Relaxed structures from a DFT study of interstitial Mn in Si2CN4 (Aea2)

They can include metastable forms and reference structures, such as a clean host or a free molecule. Learned potentials proposed many of the starting structures, and made any amorphous part.

A periodic cell (C24MnN96Si48, charge -1, atomic moments summing to 3.8 μB), relaxed in r2SCAN:
169
Lattice="0 -13.9259 0 0 0 -14.5487 10.9346 -6.963 -7.2743" pbc="T T T"
N 10.751 -8.072 -21.381
N 10.251 -17.094 -21.069
Si 7.683 -18.077 -19.397
Si 10.413 -16.751 -19.396
Si 8.729 -9.776 -19.399
N 10.794 -15.128 -19.118
N 8.319 -8.168 -19.068
C 8.197 -6.971 -19.136
N 8.048 -5.774 -19.124
N 7.507 -10.758 -18.654
N 8.896 -17.105 -18.643
N 10.235 -10.166 -18.644
Si 8.747 -16.756 -16.965
Si 7.665 -11.117 -16.981
Si 4.947 -9.774 -16.978
Si 10.402 -9.808 -16.973
Si 6.008 -4.141 -16.974
N 8.384 -15.129 -16.693
C 8.205 -13.938 -16.734
N 8.025 -12.746 -16.714
N 5.329 -8.154 -16.701
N 10.782 -8.185 -16.709
C 5.484 -6.96 -16.737
N 5.638 -5.766 -16.71
N 7.52 -17.714 -16.221
N 10.255 -17.125 -16.212
N 6.151 -10.756 -16.228
N 8.886 -10.164 -16.229
N 3.439 -10.124 -16.223
N 4.788 -3.182 -16.219
Si 0.503 -11.139 -14.575
Si 8.731 -9.785 -14.557
Si 2.177 -4.104 -14.569
Si 7.681 -18.077 -14.544
Si 4.943 -16.754 -14.54
Si 10.421 -16.775 -14.529
Si 5.991 -11.105 -14.548
Si 3.249 -9.774 -14.545
C 2.714 -6.945 -14.366
N 2.551 -5.75 -14.385
N 10.835 -15.151 -14.275
N 5.326 -15.129 -14.271
C 5.47 -13.932 -14.31
N 5.614 -12.735 -14.292
N 8.308 -8.165 -14.344
N 2.878 -8.14 -14.299
C 8.201 -6.967 -14.328
N 8.066 -5.768 -14.273
N 6.161 -17.726 -13.797
N 8.885 -17.089 -13.803
N 2.031 -10.756 -13.811
N 7.504 -10.744 -13.803
N 4.768 -10.141 -13.797
N 10.232 -10.138 -13.798
N 0.668 -3.76 -13.816
N 3.427 -3.187 -13.797
Si 8.737 -16.707 -12.132
Si 2.19 -11.132 -12.14
Si 7.689 -11.069 -12.122
Si 4.925 -9.796 -12.117
Si 10.404 -9.603 -12.14
N 10.728 -7.967 -12.119
Si 6.018 -4.156 -12.119
Si 0.523 -4.137 -12.149
Si 3.264 -2.835 -12.12
N 8.298 -15.094 -11.89
C 2.735 -13.947 -11.891
C 8.191 -13.892 -11.899
N 2.572 -12.753 -11.876
N 5.282 -8.164 -11.86
C 0.013 -6.969 -11.9
C 5.478 -6.975 -11.878
N 0.172 -5.775 -11.894
N 2.918 -15.137 -11.833
N 8.076 -12.694 -11.848
N 5.674 -5.785 -11.833
N 7.53 -17.695 -11.376
N 10.26 -17.001 -11.39
N 0.688 -10.763 -11.367
N 6.155 -10.754 -11.377
N 3.41 -10.168 -11.373
N 8.878 -10.07 -11.384
N 2.039 -3.799 -11.377
N 4.783 -3.207 -11.374
C 10.844 -7.009 -11.263
Si 7.705 -18.048 -9.703
Si 4.943 -16.778 -9.698
Si 10.402 -16.623 -9.717
Si 0.531 -11.135 -9.693
Si 6.003 -11.131 -9.703
Si 3.254 -9.818 -9.694
Si 8.69 -9.742 -9.707
Si 2.193 -4.171 -9.703
C 5.475 -13.958 -9.47
C 10.893 -13.793 -9.47
N 5.626 -12.762 -9.458
N 8.098 -8.155 -9.451
C 2.727 -6.995 -9.472
C 8.134 -6.953 -9.476
N 2.571 -5.799 -9.456
C 0.002 -0.028 -9.465
Mn 10.831 -20.11 -9.42
N 5.327 -15.155 -9.423
N 10.702 -14.986 -9.443
N 0.158 -12.759 -9.436
N 2.886 -8.189 -9.43
N 8.198 -5.737 -9.437
N 6.173 -17.749 -8.956
N 8.899 -17.052 -8.953
N 7.517 -10.774 -8.955
N 4.774 -10.173 -8.953
N 10.213 -10.015 -8.952
N 3.427 -3.217 -8.953
N 2.041 -10.781 -8.932
N 0.684 -3.812 -8.943
C 10.839 -7.051 -7.618
Si 8.743 -16.733 -7.265
Si 7.679 -11.098 -7.271
Si 4.926 -9.803 -7.281
Si 10.401 -9.655 -7.254
Si 6.016 -4.164 -7.274
Si 0.514 -4.146 -7.254
Si 3.267 -2.842 -7.28
Si 2.191 -11.137 -7.246
N 2.92 -15.137 -7.037
N 8.348 -15.116 -6.974
C 2.758 -13.944 -7.032
C 8.199 -13.92 -7.013
N 2.628 -12.746 -6.981
N 8.045 -12.725 -6.985
N 5.305 -8.175 -7.023
C 0.029 -6.986 -7.028
C 5.478 -6.984 -7.047
N 0.165 -5.788 -7
N 5.652 -5.791 -7.013
N 7.525 -17.714 -6.526
N 0.666 -10.822 -6.497
N 6.146 -10.763 -6.532
N 3.405 -10.131 -6.529
N 8.877 -10.119 -6.524
N 2.043 -3.791 -6.523
N 4.787 -3.203 -6.534
Si 4.95 -16.747 -4.864
Si 5.991 -11.101 -4.853
Si 3.26 -9.746 -4.858
Si 0.497 -11.163 -4.789
Si 2.176 -4.091 -4.832
N 5.35 -15.121 -4.633
C 5.473 -13.921 -4.631
N 5.597 -12.723 -4.567
N 2.917 -8.108 -4.599
C 2.717 -6.917 -4.598
N 2.519 -5.728 -4.536
N 0.103 -12.667 -4.16
N 6.164 -17.711 -4.102
N 2.049 -10.709 -4.113
N 4.78 -10.118 -4.108
N 0.681 -3.658 -4.102
N 3.435 -3.147 -4.105
Si 2.198 -11.031 -2.441
Si 0.501 -4.003 -2.433
Si 3.292 -2.764 -2.432
N 3.08 -15.024 -2.191
C 2.776 -13.861 -2.194
N 0.144 -5.641 -2.162
N 2.447 -12.694 -2.134
N 0.702 -10.608 -1.69
N 2.027 -3.661 -1.679
N 0.067 -12.729 -0.049

A periodic cell (C12MnN48Si24, charge -2, atomic moments summing to 2.9 μB), relaxed in r2SCAN with forces of up to 0.20 eV/Å left:
85
Lattice="10.9346 0 0 5.4673 -6.963 -7.2743 5.4673 6.963 -7.2743" pbc="T T T"
C 16.329 0.049 -14.302
C 21.569 0.048 -14.305
C 19.172 0.152 -12.507
N 19.28 -1.149 -12.281
N 13.787 -1.15 -11.817
C 13.687 0.055 -11.838
N 13.609 1.26 -11.777
N 18.886 1.127 -11.71
Si 13.119 -4.281 -9.689
Si 7.674 -4.122 -9.706
Si 15.86 -2.86 -9.653
Si 10.395 -2.82 -9.698
Si 11.452 2.821 -9.678
Si 16.926 2.791 -9.689
Si 8.717 4.149 -9.701
Si 14.173 4.238 -9.603
C 10.884 0.012 -9.463
N 10.76 -1.187 -9.433
N 16.218 -1.226 -9.373
C 16.402 -0.033 -9.41
N 11.013 1.209 -9.421
N 16.57 1.161 -9.37
N 11.604 -3.78 -8.934
N 17.099 -3.823 -8.927
N 14.346 -3.268 -8.936
N 8.881 -3.162 -8.922
N 12.977 3.127 -8.946
N 7.506 3.191 -8.932
N 15.71 3.744 -8.945
N 10.238 3.809 -8.934
Si 11.427 -4.117 -7.255
Si 14.202 -2.917 -7.263
Si 13.112 2.744 -7.274
Si 7.684 2.846 -7.254
Si 15.884 4.114 -7.27
Si 10.4 4.182 -7.259
Si 6.028 -4.28 -7.245
Si 8.717 -2.79 -7.246
N 5.981 -5.929 -7.041
N 10.903 -5.71 -6.988
N 13.909 -1.259 -7.002
N 8.313 -1.162 -7.023
C 13.607 -0.093 -7.046
C 8.232 0.04 -7.038
N 13.289 1.072 -7.039
N 8.159 1.242 -6.997
N 5.323 5.715 -6.993
N 10.783 5.808 -7.007
Mn 14.213 6.423 -7.021
N 12.948 -3.819 -6.505
N 7.514 -3.744 -6.483
N 15.703 -3.305 -6.506
N 10.244 -3.101 -6.491
N 6.165 3.13 -6.515
N 11.614 3.206 -6.51
N 14.395 3.583 -6.517
N 8.881 3.844 -6.5
Si 4.914 -2.857 -4.853
Si 14.184 4.205 -4.902
Si 13.117 -4.238 -4.819
Si 7.688 -4.089 -4.806
Si 10.393 -2.771 -4.797
Si 5.978 2.812 -4.836
Si 11.46 2.874 -4.827
Si 8.695 4.177 -4.812
N 5.284 -1.212 -4.654
C 5.423 -0.012 -4.648
C 10.966 0.043 -4.575
N 5.538 1.188 -4.608
N 11.114 1.239 -4.559
N 10.842 -1.156 -4.542
N 6.15 -3.781 -4.075
N 11.592 -3.785 -4.083
N 3.399 -3.194 -4.095
N 7.487 3.188 -4.081
N 12.965 3.26 -4.087
N 4.756 3.799 -4.098
N 10.222 3.813 -4.075
N 8.855 -3.054 -4.047
N 7.908 1.041 -2.385
N 2.662 1.217 -2.29
N 2.882 -1.182 -2.164
C 2.762 0.017 -2.24
N 8.335 -1.209 -1.712
C 8.224 0.107 -1.55

A periodic cell (C24MnN96Si48, charge +2, atomic moments summing to 4.6 μB), relaxed in r2SCAN:
169
Lattice="0 -13.9259 0 0 0 -14.5487 10.9346 -6.963 -7.2743" pbc="T T T"
N 10.824 -8.188 -21.594
N 10.245 -17.108 -21.083
Si 7.662 -18.052 -19.422
Si 10.412 -16.768 -19.406
Si 8.784 -9.772 -19.415
N 8.483 -8.086 -19.194
C 8.089 -6.959 -19.206
N 7.585 -5.835 -19.169
N 10.704 -15.141 -19.096
C 10.903 -13.952 -19.147
N 7.51 -10.648 -18.652
N 10.271 -10.154 -18.652
N 8.9 -17.195 -18.645
N 5.471 -5.729 -17.06
Si 8.738 -16.766 -16.976
Si 7.675 -11.101 -16.994
Si 10.426 -9.811 -16.968
Si 5.988 -4.061 -16.957
Si 4.924 -9.759 -16.939
N 8.317 -15.146 -16.77
C 8.165 -13.947 -16.814
N 7.997 -12.753 -16.82
C 5.4 -6.925 -16.762
N 10.797 -8.187 -16.693
N 5.289 -8.1 -16.584
N 7.506 -17.742 -16.233
N 10.242 -17.127 -16.227
N 6.16 -10.72 -16.239
N 8.907 -10.176 -16.226
N 3.407 -10.105 -16.225
N 4.777 -3.144 -16.205
Si 0.522 -11.137 -14.551
Si 6.004 -11.112 -14.56
Si 7.665 -18.106 -14.543
Si 10.399 -16.77 -14.55
Si 4.942 -16.736 -14.513
Si 3.255 -9.792 -14.53
Si 8.752 -9.819 -14.548
Si 2.223 -4.164 -14.549
N 10.755 -15.141 -14.297
C 5.48 -13.931 -14.312
N 0.116 -12.751 -14.264
N 5.624 -12.737 -14.336
N 8.397 -8.191 -14.279
C 2.746 -6.98 -14.293
C 8.206 -7.003 -14.328
N 2.635 -5.78 -14.301
N 8 -5.814 -14.335
C 0.008 -0.026 -14.325
N 5.34 -15.127 -14.236
N 2.869 -8.178 -14.236
N 6.147 -17.748 -13.804
N 8.887 -17.148 -13.803
N 2.043 -10.785 -13.81
N 7.521 -10.776 -13.811
N 4.785 -10.151 -13.81
N 10.264 -10.192 -13.802
N 0.7 -3.824 -13.808
N 3.421 -3.177 -13.797
Si 8.727 -16.789 -12.123
Si 2.203 -11.143 -12.133
Si 7.684 -11.15 -12.137
Si 4.947 -9.81 -12.13
Si 10.426 -9.833 -12.129
Si 0.546 -4.18 -12.13
Si 5.994 -4.184 -12.123
Si 3.262 -2.839 -12.118
N 8.368 -15.165 -11.85
C 2.726 -13.957 -11.871
C 8.207 -13.971 -11.895
N 2.567 -12.763 -11.856
N 8.05 -12.776 -11.88
C 5.465 -6.996 -11.88
N 0.153 -5.798 -11.859
N 5.612 -5.8 -11.854
N 2.882 -15.151 -11.82
N 5.319 -8.192 -11.844
N 10.847 -8.221 -11.846
N 7.513 -17.763 -11.372
N 10.244 -17.164 -11.381
N 0.691 -10.768 -11.38
N 6.168 -10.784 -11.389
N 3.424 -10.172 -11.395
N 8.911 -10.189 -11.383
N 2.058 -3.83 -11.377
N 4.785 -3.198 -11.384
Si 7.666 -18.118 -9.696
Si 4.938 -16.754 -9.719
Si 10.395 -16.786 -9.71
Si 0.532 -11.132 -9.704
Si 6.012 -11.138 -9.715
Si 3.263 -9.8 -9.73
Si 8.754 -9.82 -9.711
Si 2.22 -4.172 -9.7
C 5.494 -13.952 -9.459
N 2.909 -8.174 -9.456
C 2.764 -6.978 -9.466
C 8.212 -7 -9.452
C 0.015 -0.029 -9.457
N 5.358 -15.15 -9.42
N 10.774 -15.165 -9.447
N 0.158 -12.757 -9.436
N 5.638 -12.757 -9.426
N 8.402 -8.189 -9.45
N 2.636 -5.78 -9.398
N 8.014 -5.811 -9.377
N 6.133 -17.758 -8.956
N 8.876 -17.129 -8.957
N 2.045 -10.751 -8.96
N 7.52 -10.767 -8.953
N 4.78 -10.169 -8.974
N 10.267 -10.196 -8.965
N 0.701 -3.832 -8.95
N 3.423 -3.168 -8.961
Si 8.744 -16.726 -7.294
Si 2.21 -11.084 -7.286
Si 7.67 -11.094 -7.273
Si 4.924 -9.77 -7.326
Si 10.433 -9.81 -7.296
Si 0.559 -4.179 -7.273
Si 5.989 -4.079 -7.284
Si 3.256 -2.769 -7.304
N 5.288 -8.078 -7.206
C 5.413 -6.901 -7.083
N 2.879 -15.081 -7.02
N 8.357 -15.106 -7.024
C 2.764 -13.881 -7.039
C 8.161 -13.915 -7.019
N 2.662 -12.682 -6.987
C 0.042 -6.994 -7.018
N 7.95 -12.728 -6.946
N 0.283 -5.812 -6.941
N 5.498 -5.697 -6.79
N 7.511 -17.701 -6.539
N 0.696 -10.763 -6.528
N 6.166 -10.635 -6.524
N 3.42 -10.073 -6.536
N 8.911 -10.144 -6.535
N 2.072 -3.757 -6.531
N 4.786 -3.092 -6.525
Si 4.92 -16.562 -4.869
Si 0.536 -11.153 -4.858
Si 5.994 -10.97 -4.851
Si 3.237 -9.763 -4.857
Si 2.242 -4.083 -4.864
C 2.774 -6.917 -4.666
Mn 5.146 -5.627 -4.666
N 5.348 -14.981 -4.565
C 5.449 -13.775 -4.597
N 0.22 -12.79 -4.604
N 5.55 -12.579 -4.564
N 2.764 -8.109 -4.625
N 2.95 -5.689 -4.649
C 0.059 -0.06 -4.617
N 6.106 -17.643 -4.133
N 2.052 -10.741 -4.104
N 4.781 -9.97 -4.101
N 0.72 -3.867 -4.116
N 3.437 -3.089 -4.099
Si 2.203 -11.098 -2.421
Si 0.559 -4.196 -2.427
Si 3.252 -2.781 -2.399
C 2.749 -13.903 -2.162
N 2.629 -12.706 -2.158
C 0.029 -7.013 -2.195
N 0.238 -5.826 -2.163
N 2.878 -15.1 -2.106
N 0.681 -10.782 -1.681
N 2.07 -3.804 -1.685

A periodic cell (C12MnN48Si24, charge +1, atomic moments summing to 3.9 μB), relaxed in r2SCAN:
85
Lattice="10.9346 0 0 5.4673 -6.963 -7.2743 5.4673 6.963 -7.2743" pbc="T T T"
C 10.97 -0.075 -14.341
C 16.37 -0.011 -14.288
N 19.253 -1.179 -11.949
C 19.168 0.023 -11.926
N 19.083 1.224 -11.853
N 13.803 -1.206 -11.788
C 13.615 -0.013 -11.848
N 13.422 1.178 -11.845
Si 13.084 -4.206 -9.727
Si 7.731 -4.115 -9.707
Si 15.873 -2.896 -9.706
Si 10.38 -2.677 -9.716
Si 16.966 2.75 -9.71
Si 11.426 2.919 -9.704
Si 14.225 4.1 -9.708
Si 8.692 4.268 -9.705
C 10.925 0.105 -9.47
N 16.166 -1.262 -9.381
N 10.885 -1.105 -9.429
C 16.426 -0.081 -9.443
N 16.688 1.097 -9.446
N 10.973 1.307 -9.45
N 17.112 -3.87 -8.977
N 11.54 -3.785 -8.984
N 14.356 -3.352 -8.968
N 8.859 -3.009 -8.958
N 7.527 3.207 -8.964
N 12.956 3.212 -8.956
N 15.712 3.681 -8.961
N 10.247 3.941 -8.952
N 10.964 -5.778 -7.276
Si 6.015 -4.218 -7.297
Si 11.435 -4.115 -7.267
Si 14.19 -2.895 -7.313
Si 8.707 -2.771 -7.253
Si 7.689 2.827 -7.294
Si 13.121 2.773 -7.295
Si 15.868 4.077 -7.297
Si 10.4 4.152 -7.246
N 13.805 -1.262 -7.131
C 13.642 -0.066 -7.139
N 13.479 1.13 -7.102
N 8.132 1.217 -7.056
N 5.681 -5.846 -7.022
C 8.236 0.02 -6.986
N 5.317 5.697 -7.047
N 8.343 -1.176 -6.843
N 10.819 5.771 -6.825
N 15.698 -3.263 -6.565
N 7.514 -3.803 -6.54
N 12.958 -3.833 -6.538
N 10.232 -3.172 -6.52
N 6.148 3.104 -6.537
N 11.606 3.138 -6.537
N 14.354 3.724 -6.539
N 8.871 3.825 -6.523
Si 7.652 -4.145 -4.855
Si 4.917 -2.822 -4.917
N 5.309 -1.144 -4.874
Si 5.974 2.842 -4.858
Si 14.181 4.158 -4.884
Si 13.158 -4.136 -4.842
Si 10.412 -2.836 -4.835
Si 11.474 2.787 -4.85
Si 8.725 4.146 -4.838
C 5.412 0.032 -4.708
N 10.816 -1.228 -4.558
C 10.983 -0.034 -4.581
N 11.146 1.16 -4.546
N 5.49 1.228 -4.406
N 11.621 -3.846 -4.117
N 6.149 -3.7 -4.107
N 8.889 -3.2 -4.107
N 3.415 -3.102 -4.119
N 7.503 3.135 -4.118
N 12.986 3.19 -4.109
N 10.242 3.751 -4.112
N 4.777 3.852 -4.112
N 8.492 -1.182 -2.172
N 2.712 -1.089 -2.242
C 8.063 -0.066 -2.217
C 3.237 0.057 -2.233
N 7.54 1.048 -2.211
Mn 5.027 1.148 -2.233
N 3.009 1.325 -2.184

A periodic cell (C12MnN48Si24, charge +2, net moment 5 μB), relaxed in HSE06 with forces of up to 0.13 eV/Å left:
85
Lattice="10.9346 0 0 5.4673 -6.963 -7.2743 5.4673 6.963 -7.2743" pbc="T T T"
C 10.966 -0.025 -14.365
C 16.273 0.036 -14.341
N 13.675 -1.203 -12.2
N 19.324 -1.113 -11.868
C 13.608 -0.012 -11.904
C 19.157 0.075 -11.901
N 18.997 1.262 -11.891
N 13.506 1.156 -11.72
Si 7.649 -4.14 -9.752
Si 13.146 -4.133 -9.674
Si 10.387 -2.817 -9.689
Si 15.88 -2.81 -9.694
Si 11.461 2.804 -9.684
Si 16.911 2.804 -9.727
Si 8.708 4.111 -9.699
Si 14.199 4.174 -9.7
C 16.421 -0.012 -9.498
N 16.505 1.184 -9.509
N 10.673 -1.179 -9.386
N 16.334 -1.208 -9.446
C 10.889 0.002 -9.406
N 11.103 1.184 -9.376
N 17.079 -3.835 -8.957
N 14.354 -3.122 -8.955
N 12.973 3.217 -8.954
N 10.234 3.801 -8.961
N 15.716 3.781 -8.955
N 11.622 -3.774 -8.949
N 8.887 -3.282 -8.945
N 7.504 3.117 -8.946
Si 5.95 -4.148 -7.275
Si 11.489 -4.123 -7.278
Si 8.699 -2.93 -7.274
Si 14.202 -2.734 -7.28
Si 7.648 2.657 -7.289
Si 13.155 2.895 -7.277
Si 15.909 4.114 -7.288
Si 10.384 4.175 -7.301
N 5.463 -5.803 -7.055
N 5.686 5.718 -7.078
Mn 7.886 5.658 -7.086
N 10.289 5.885 -7.062
N 11.226 -5.817 -7.028
N 8.232 -1.323 -7.012
N 13.898 -1.092 -7.029
C 8.155 -0.131 -7.031
C 13.692 0.09 -7.017
N 8.076 1.071 -6.996
N 13.488 1.273 -6.953
N 8.834 3.748 -6.557
N 7.496 -3.943 -6.521
N 12.976 -3.697 -6.53
N 10.216 -3.246 -6.521
N 15.709 -3.157 -6.52
N 6.16 3.109 -6.521
N 11.643 3.33 -6.53
N 14.38 3.889 -6.54
Si 13.132 -4.079 -4.862
Si 10.387 -2.788 -4.867
Si 11.463 2.869 -4.879
Si 14.207 4.222 -4.852
Si 7.656 -4.152 -4.812
Si 4.947 -2.798 -4.838
Si 5.97 2.801 -4.823
Si 8.709 4.09 -4.834
N 10.728 -1.139 -4.686
C 10.906 0.048 -4.711
N 11.082 1.237 -4.695
N 5.383 -1.193 -4.57
C 5.481 0.002 -4.57
N 5.577 1.196 -4.505
N 6.132 -3.819 -4.096
N 11.621 -3.727 -4.104
N 8.876 -3.167 -4.105
N 3.407 -3.1 -4.101
N 7.496 3.17 -4.083
N 12.967 3.247 -4.125
N 4.779 3.823 -4.103
N 10.228 3.816 -4.108
N 2.523 1.123 -2.402
C 2.657 -0.041 -2.245
C 8.244 0.031 -2.165
N 8.416 -1.156 -2.141
N 8.087 1.219 -2.124
N 2.753 -1.234 -1.938

A periodic cell (C12MnN48Si24, charge +1, net moment 4 μB), relaxed in HSE06 with forces of up to 0.18 eV/Å left:
85
Lattice="10.9346 0 0 5.4673 -6.963 -7.2743 5.4673 6.963 -7.2743" pbc="T T T"
C 11.413 -0.047 -14.362
C 16.275 0.062 -14.342
N 13.707 -1.18 -12.127
N 19.35 -1.113 -11.883
C 13.636 0.011 -11.87
C 19.167 0.073 -11.922
N 18.978 1.256 -11.906
N 13.545 1.184 -11.691
Si 7.654 -4.14 -9.76
Si 13.147 -4.129 -9.683
Si 10.388 -2.816 -9.701
Si 15.893 -2.826 -9.69
Si 11.459 2.817 -9.685
Si 16.913 2.806 -9.727
Si 8.707 4.122 -9.704
Si 14.207 4.176 -9.693
C 16.432 -0.021 -9.505
N 16.526 1.174 -9.531
N 10.69 -1.172 -9.43
N 16.338 -1.216 -9.44
C 10.886 0.012 -9.43
N 11.078 1.198 -9.378
N 17.089 -3.851 -8.964
N 11.626 -3.759 -8.952
N 8.889 -3.266 -8.951
N 14.359 -3.127 -8.96
N 7.506 3.123 -8.952
N 12.972 3.215 -8.956
N 10.233 3.818 -8.961
N 15.716 3.77 -8.952
Si 5.957 -4.262 -7.277
Si 11.489 -4.101 -7.28
Si 8.691 -2.918 -7.277
Si 14.23 -2.752 -7.282
Si 7.647 2.681 -7.285
Si 13.143 2.891 -7.278
Si 15.93 4.125 -7.278
Si 10.357 4.205 -7.299
N 5.438 -5.865 -7.097
Mn 7.753 5.798 -7.087
N 10.295 5.913 -7.064
N 11.232 -5.791 -7.027
N 8.242 -1.299 -7.032
N 13.953 -1.095 -7.032
C 8.186 -0.105 -7.049
C 13.692 0.077 -7.025
N 8.137 1.099 -7.014
N 13.431 1.251 -6.969
N 5.733 5.652 -7.042
N 8.812 3.787 -6.556
N 7.508 -3.93 -6.519
N 12.974 -3.678 -6.531
N 10.219 -3.218 -6.525
N 15.724 -3.206 -6.534
N 6.131 3.027 -6.528
N 11.627 3.348 -6.538
N 14.38 3.861 -6.545
Si 13.136 -4.08 -4.868
Si 4.955 -2.825 -4.865
Si 10.391 -2.774 -4.865
Si 11.458 2.889 -4.885
Si 14.214 4.217 -4.868
Si 7.67 -4.147 -4.817
Si 5.972 2.775 -4.826
Si 8.702 4.116 -4.838
N 10.748 -1.127 -4.683
C 10.915 0.061 -4.714
N 11.082 1.251 -4.709
N 5.384 -1.207 -4.636
C 5.495 -0.017 -4.567
N 5.609 1.173 -4.436
N 6.144 -3.813 -4.094
N 11.625 -3.72 -4.107
N 3.418 -3.114 -4.106
N 8.879 -3.143 -4.104
N 7.495 3.178 -4.091
N 12.962 3.264 -4.132
N 4.777 3.799 -4.109
N 10.223 3.821 -4.109
N 2.576 1.139 -2.442
C 2.684 -0.029 -2.278
C 8.243 0.032 -2.159
N 8.41 -1.156 -2.128
N 8.071 1.218 -2.142
N 2.77 -1.221 -1.985

A periodic cell (C12MnN48Si24, net moment 3 μB), relaxed in HSE06 with forces of up to 0.13 eV/Å left:
85
Lattice="10.9346 0 0 5.4673 -6.963 -7.2743 5.4673 6.963 -7.2743" pbc="T T T"
C 10.965 -0.025 -14.335
N 19.297 -1.109 -11.897
C 13.621 0.035 -11.852
C 19.133 0.078 -11.933
N 18.987 1.268 -11.916
N 13.785 -1.152 -11.798
N 13.44 1.222 -11.845
Si 7.699 -4.101 -9.714
Si 13.106 -4.118 -9.705
Si 15.873 -2.819 -9.705
Si 10.372 -2.676 -9.707
Si 16.943 2.828 -9.706
Si 11.404 2.945 -9.693
Si 14.201 4.164 -9.695
Si 8.666 4.289 -9.709
C 16.429 -0.007 -9.48
C 10.905 0.121 -9.467
N 16.631 1.175 -9.494
N 10.991 1.314 -9.454
N 16.233 -1.191 -9.414
N 10.828 -1.08 -9.43
N 17.09 -3.81 -8.966
N 11.558 -3.737 -8.979
N 14.347 -3.193 -8.958
N 8.853 -3.028 -8.956
N 12.935 3.261 -8.953
N 10.207 3.945 -8.961
N 7.501 3.238 -8.942
N 15.69 3.74 -8.94
Si 5.997 -4.162 -7.287
Si 11.434 -4.085 -7.26
Si 8.697 -2.751 -7.262
Si 14.193 -2.782 -7.294
Si 7.669 2.86 -7.272
Si 13.09 2.867 -7.282
Si 15.862 4.128 -7.272
Si 10.382 4.268 -7.263
N 11.034 -5.712 -7.163
N 13.883 -1.136 -7.077
C 13.667 0.045 -7.093
N 13.459 1.226 -7.068
N 5.639 -5.795 -7.032
C 8.193 0.044 -7.007
N 8.089 1.236 -7.047
N 5.354 5.748 -7.034
N 8.296 -1.149 -6.909
N 10.771 5.854 -6.844
N 7.503 -3.769 -6.529
N 12.948 -3.702 -6.534
N 15.697 -3.192 -6.548
N 10.22 -3.113 -6.523
N 6.122 3.125 -6.51
N 11.581 3.225 -6.534
N 14.334 3.811 -6.532
N 8.857 3.856 -6.521
Si 13.126 -4.069 -4.857
Si 4.914 -2.775 -4.889
Si 11.456 2.868 -4.855
Si 14.176 4.223 -4.869
Si 7.648 -4.106 -4.844
Si 10.389 -2.762 -4.844
N 5.304 -1.102 -4.781
Si 5.962 2.855 -4.818
Si 8.707 4.196 -4.845
N 10.736 -1.133 -4.596
C 10.943 0.048 -4.605
C 5.424 0.065 -4.591
N 11.141 1.23 -4.571
N 5.537 1.249 -4.298
N 6.141 -3.68 -4.098
N 11.608 -3.735 -4.103
N 3.412 -3.098 -4.115
N 8.877 -3.149 -4.097
N 7.491 3.201 -4.101
N 12.966 3.263 -4.107
N 10.215 3.803 -4.101
N 4.762 3.878 -4.104
N 2.638 -1.086 -2.304
N 8.462 -1.137 -2.169
C 8.169 0.021 -2.185
C 3.149 0.058 -2.221
N 7.832 1.18 -2.155
N 2.905 1.32 -2.21
Mn 4.895 1.076 -1.864
C 5.32 0.019 -0.114

A periodic cell (C12MnN48Si24, charge -1, net moment 4 μB), relaxed in HSE06 with forces of up to 0.14 eV/Å left:
85
Lattice="10.9346 0 0 5.4673 -6.963 -7.2743 5.4673 6.963 -7.2743" pbc="T T T"
C 16.424 0.026 -14.283
C 10.914 0.064 -14.349
N 13.79 -1.197 -11.856
N 19.22 -1.105 -11.864
C 13.623 -0.009 -11.92
C 19.145 0.097 -11.902
N 13.452 1.178 -11.928
N 19.061 1.293 -11.892
Si 7.693 -4.167 -9.679
Si 13.117 -4.163 -9.725
Si 10.408 -2.771 -9.701
Si 15.862 -2.803 -9.72
Si 11.44 2.86 -9.706
Si 16.956 2.852 -9.709
Si 14.191 4.127 -9.704
Si 8.714 4.294 -9.685
N 16.176 -1.155 -9.492
C 16.373 0.029 -9.518
N 16.558 1.213 -9.503
N 10.81 -1.155 -9.379
C 10.922 0.038 -9.439
N 11.036 1.232 -9.44
N 11.618 -3.767 -8.957
N 17.1 -3.726 -8.968
N 14.353 -3.204 -8.977
N 8.89 -3.126 -8.961
N 7.537 3.185 -8.976
N 15.715 3.801 -8.959
N 10.252 3.851 -8.954
N 12.986 3.139 -8.943
Si 5.988 -4.085 -7.292
Si 11.473 -4.116 -7.276
Si 8.728 -2.782 -7.284
Si 14.208 -2.785 -7.315
Si 7.654 2.851 -7.295
Si 13.142 2.853 -7.253
Si 10.386 4.19 -7.281
Si 15.876 4.204 -7.29
N 13.805 -1.118 -7.231
N 11.165 -5.755 -7.001
N 5.6 -5.711 -7.037
N 8.415 -1.143 -7.034
C 8.178 0.032 -7.035
C 13.675 0.052 -7.047
N 7.959 1.21 -6.999
N 16.197 5.843 -7.05
N 10.775 5.806 -6.947
N 13.54 1.236 -6.795
N 7.5 -3.734 -6.531
N 12.978 -3.694 -6.528
N 10.238 -3.172 -6.529
N 15.706 -3.112 -6.544
N 6.153 3.247 -6.537
N 11.615 3.209 -6.538
N 8.89 3.78 -6.524
N 14.351 3.86 -6.534
Si 7.646 -4.133 -4.863
Si 10.393 -2.811 -4.856
Si 4.99 -2.662 -4.86
Si 5.934 2.804 -4.871
Si 11.467 2.847 -4.865
Si 8.702 4.135 -4.857
Si 14.2 4.244 -4.854
Si 13.19 -4.028 -4.847
N 5.62 -1.102 -4.753
N 10.688 -1.154 -4.618
C 4.98 0 -4.649
C 10.922 0.019 -4.628
N 11.169 1.196 -4.6
N 5.289 1.282 -4.649
Mn 3.308 0.932 -4.242
N 6.148 -3.75 -4.104
N 11.65 -3.724 -4.107
N 8.9 -3.22 -4.096
N 3.444 -3.029 -4.111
N 7.486 3.148 -4.124
N 13.01 3.191 -4.132
N 10.235 3.785 -4.116
N 4.793 3.914 -4.117
C 2.821 -0.028 -2.589
N 8.318 -1.213 -2.18
C 8.155 -0.025 -2.214
N 2.606 1.21 -2.184
N 8 1.164 -2.183
N 2.809 -1.129 -1.928
